PET-MAD-S 1.6 (machine-learned potential) run on PbSr2RhO5 (Immm, #71) finished: cell volume per atom = 14.7 Å³ per atom
HISS run on HfTiZr4Ga4 (P4/m, #83) finished: cell volume per atom = 19.3 Å³ per atom
PET-MAD-S 1.6 (machine-learned potential) run on Zr2Pt6B (Fm-3m, #225) finished: cell volume per atom = 15.7 Å³ per atom
DFT-HSE06 run on LiTaO3 (Pnma, #62), P = 12 GPa finished: cell volume per atom = 8.6 Å³ per atom; vs lab value: LiTaO3 (R3c) at ambient pressure: volume 10.56 Å³/atom (diffraction)
DFT (LDA) run on Mn4GaC2As (P-6m2, #187) finished: cell volume per atom = 10.4 Å³ per atom
PET-OMAD-S+D3(BJ) (machine-learned potential) run on C3H6N8 (P-1, #2) finished: cell volume per atom = 8.2 Å³ per atom; vs lab value: volume 8.57 Å³/atom (150 K, diffraction)
PET-OMAD-S (machine-learned potential) run on Ti2MoSiGe5 (C2) finished: cell volume per atom = 14.9 Å³ per atom
r2SCAN+rVV10 run on NiPtO4 (P-3m1, #164) finished: cell volume per atom = 10.6 Å³ per atom
DFT-PBEsol run on HfTaW2Si4C8 (Cm, #8) finished: cell volume per atom = 12.0 Å³ per atom
SevenNet-l3i5 (machine-learned potential) run on In4NAs3 (P3m1, #156) finished: cell volume per atom = 25.7 Å³ per atom
DFT-r2SCAN run on Au4Ga3Sb (I4/mmm, #139) finished: cell volume per atom = 20.3 Å³ per atom
DFT-PBEsol run on Rb2CuAuCl2Br4 (I4/mmm, #139), P = 0.5 GPa finished: cell volume per atom = 28.3 Å³ per atom
PET-OMat-S (machine-learned potential) run on MnNi6Ga (P-6m2, #187) finished: cell volume per atom = 11.3 Å³ per atom
AM05 run on 2H delafossite CuAlO2, ε_biax = +1% in the (10-10) plane finished: cell volume per atom = 10.1 Å³ per atom; vs lab value: unstrained CuAlO2 (P63/mmc): volume 9.99 Å³/atom (diffraction)
DFT-PBEsol run on CuRh5Al9 (R3, #146), P = 6 GPa finished: cell volume per atom = 14.6 Å³ per atom
DFT-r2SCAN run on VPt2Al4 (R-3m, #166), under uniaxial strain of +3% in the [1-100] direction (remark: not the ground state) finished: cell volume per atom = 15.7 Å³ per atom
DFT-HSE06 run on BaBF5 (Pmn2_1, #31), ε_biax = +0.5% in the (001) plane finished: cell volume per atom = 14.0 Å³ per atom
optB88-vdW run on Pt5Cu3 (P4/mmm) finished: cell volume per atom = 14.5 Å³ per atom
LDA+SOC run on PdSe2 (Pa-3), +1% uniaxial strain along [010] finished: cell volume per atom = 18.9 Å³ per atom; vs lab value: unstrained PdSe2 (Pbca): volume 21.20 Å³/atom (diffraction)
DFT-HSE06 run on MoWCo4Ni2 (Cmmm), +2.4% biaxial strain in the (010) plane finished: cell volume per atom = 11.5 Å³ per atom
DFT-PBEsol run on FeCo15Ni4 (P4/mmm) finished: cell volume per atom = 10.4 Å³ per atom
DFT-PBEsol run on Pt2Co5Ni3 (P3m1, #156) finished: cell volume per atom = 11.6 Å³ per atom
DFT (LDA) run on NaLiZnO2 (P3m1, #156), under uniaxial strain of -3.6% in the [0001] direction finished: cell volume per atom = 10.0 Å³ per atom
PET-OMAD-S (machine-learned potential) run on Mg2NiO4 (Imma, #74) finished: cell volume per atom = 10.1 Å³ per atom
DFT-PBEsol run on Lu2NO (Imma, #74) finished: cell volume per atom = 12.7 Å³ per atom
DFT-r2SCAN run on Lu2AsTe (P6_3/mmc, #194) finished: cell volume per atom = 25.0 Å³ per atom
r2SCAN+SOC run on Ag9Li (Pmmm) finished: cell volume per atom = 17.0 Å³ per atom
MS0 run on Ce2GaAl4Si (Amm2, #38) finished: cell volume per atom = 19.5 Å³ per atom
DFT-PBEsol run on Mg2HgZnTe4 (P3m1, #156) finished: cell volume per atom = 32.4 Å³ per atom
PET-OMAD-S (machine-learned potential) run on Pt2Co2GeSi3 (Pm) finished: cell volume per atom = 13.3 Å³ per atom
r2SCAN+D3(BJ) run on CuAlS2 (P42/m) finished: cell volume per atom = 22.3 Å³ per atom; vs lab value: CuAlS2 (I-42d): volume 18.57 Å³/atom (diffraction)
DFT-HSE06 run on Sr3Ca3HfO8 (C2/m, #12), under uniaxial strain of +1% in the [001] direction finished: cell volume per atom = 16.1 Å³ per atom